ZrSi2O6 (#21), P = 12 GPa | DFT-PBE (remark: doubtful) | cell length a 4.766 Å | c lattice constant 5.850 Å
NbWSi4 (#12), (001) in-plane biaxial strain of -2% | DFT-PBEsol | calculated band gap E_g 0.0 eV
sulvanite Cu3NbTe4 (#215) | MACE-MPA-0+D3(BJ) (machine-learned potential) | E_form -0.2 eV/atom
ZnWO4 (P2/c), +1% uniaxial strain along [010] | SevenNet-l3i5+D3(BJ) (machine-learned potential) | atomic volume 11 Å³/atom; vs experiment: unstrained ZnWO4 (P2/c): volume = 11.07 Å³/atom (293 K, diffraction)
MnNiP (#189), (11-20) in-plane biaxial strain of +1.6% | PET-OMat-S (machine-learned potential) | atomic volume 12 Å³/atom
BaCaHf2O6 (#25) | DFT-PBEsol | effective mass of electrons 0.63 m0
HfZr3O8 (#38), (001) in-plane biaxial strain of -0.75% | DFT-PBE | calculated smallest valence-to-conduction band gap at the same k-point 4.254 eV
Ta2NiP2 (P63/mmc) | DFT-PBE | total magnetic moment per atom 0.0 μ_B/atom
Ba2HfNbO6 (#123) | SevenNet-0 (machine-learned potential) | E_form -3.1 eV/atom
WSeTe, 2D sheet, under an in-plane biaxial strain of -0.5% | Stillinger-Weber (force field) | lowest zone-center optical phonon frequency (negative if imaginary) 130.9 cm^-1
TiCl4 (P2/c), on the lattice of HfCl4 | DFT-PBE (remark: doubtful) | m_h* (harmonic average over directions) 3.148 m0
ZnCdSi2O6 (#8), (010) in-plane biaxial strain of -0.75% | DFT-PBEsol | effective mass of electrons 0.31 m0
In4PAs2Sb (#25) | DFT-PBE (remark: doubtful) | Hill shear modulus 24.61 GPa | Hill Young's modulus E_H 62.87 GPa | ν (Hill average) 0.278 | estimated Vickers hardness (empirical correlation) 3.715 GPa | polycrystalline longitudinal sound velocity 3.917 km s⁻¹ | transverse acoustic velocity v_T in polycrystalline form 2.174 km s⁻¹
PdNi6Al (P4/mmm), +1.6% biaxial strain in the (001) plane | DFT-PBEsol | atomic volume 11 Å³/atom
VPtSe4 (P2/m) | DFT (LDA) (remark: doubtful: it includes the strain energy of another functional's geometry) | E_form -0.4 eV/atom
H2MnFeO4 (#26), uniaxial [010] strain of -1% | DFT (r2SCAN) | atomic volume 8 Å³/atom
KLiTaNbO6 (#146) | DFT-PBEsol | calculated band gap E_g 2.5 eV
Ag3Sn (#221) | DFT-PBEsol | atomic volume 19 Å³/atom; vs experiment: Ag3Sn (Pmmn): volume = 18.49 Å³/atom (diffraction)
InScN2 (P3m1) | SevenNet-l3i5 (machine-learned potential) | atomic volume 15 Å³/atom
Ti2SnSiO8 (#47) | DFT-PBEsol | incompressibility 227 GPa
AgAu3S2 (#12) | DFT-PBE | average Ag-site bond length (12 nearest neighbors) 3.300 Å
MoFe2Al (#139) | LDA (VWN) | total magnetic moment per atom 0.0 μ_B/atom
B27 TiSi | PET-OMat-S (machine-learned potential) | atomic volume 15 Å³/atom
LiLaV2O7 (I-4m2) | DFT-PBEsol | atomic volume 12 Å³/atom